Computed values

| compound | symmetry | method | result | measured |
|---|---|---|---|---|
| SnNa8Sb4 | Fd-3m | HSE06 | computed least direct gap 0.81 eV; computed band gap with spin-orbit coupling 0.62 eV; computed least direct gap with spin-orbit coupling 0.62 eV | - |
| Ga6ZnAg3 | P-3m1 | r²SCAN | energy of formation 0.06 eV per atom | - |
| PbInPuBr6 | P-31c | r2SCAN+U | net moment 0.56 μB per atom | - |
| C8H16LiNO | P-1 | HSE06 | computed least direct gap 3.93 eV; computed band gap with spin-orbit coupling 3.89 eV | - |
| In2AgBa | Cmcm | r²SCAN | elastic constant (C44) 10.8 GPa; elastic constant (C55) 31.1 GPa; elastic constant (C66) 9.8 GPa | - |
| Ba2(OH)2BrCl | P3m1 | r²SCAN | elastic constant (C11) 53.6 GPa; elastic constant (C12) 26.5 GPa; elastic constant (C13) 17.0 GPa; elastic constant (C33) 55.3 GPa; elastic constant (C44) 6.3 GPa; elastic constant (C14) 0.3 GPa | - |
| PtAuIn4 | P4/mmm | r²SCAN | bulk modulus 90 GPa | - |
| Ag2BaGeTeSe3 | P1 | HSE06 | computed band gap 0.63 eV | - |
| t-lanthanum vanadate | - | GW (G₀W₀@r2SCAN) | computed least direct gap 5.26 eV; quasiparticle weight at valence top 0.75; quasiparticle weight at conduction bottom 0.76; computed band gap with spin-orbit coupling 5.21 eV; computed least direct gap with spin-orbit coupling 5.26 eV | LaVO4 (P21/c): optical gap = 3.4 eV (roughly, from a Tauc plot that assumes an indirect gap, at room temperature, by diffuse reflectance, on a polycrystal) |
| RbCsGeOSe2 | P-1 | r2SCAN+rVV10 shifted to the HSE06 gap | onset of direct absorption at 1 per μm 3.57 eV; computed onset above band gap 0.25 eV; onset of direct absorption at 10 per μm 4.05 eV; direct absorption at 589 nm 0.00 per μm; efficiency of an ideal solar cell 0.5 μm thick by direct absorption 0.9 % | - |
| AuAgZr4C2 | Amm2 | r²SCAN | electrons per atom (filled shells, C 2p) 3.3; band centre from the Fermi level (filled shells, C 2p) -3.08 eV | - |
| Co2HfSi2 | I4/mmm | r²SCAN | mean interband ε2 from 800 to 2500 nm 28 | - |